According to optB86b-vdW, InPS₄ (space group I4̄) has an a-axis length of 5.640 Å and a cell length c of 9.095 Å. As measured, InPS4 (I-4) has a = 5.6, c = 9.02 Å (structure determination).
At the HSE06 hybrid DFT level, YbB₆ (space group Pm3̄m) shows an a-axis length of 4.131 Å. As measured, YbB6 (Pm-3m) has a = 4.14 Å (cubic).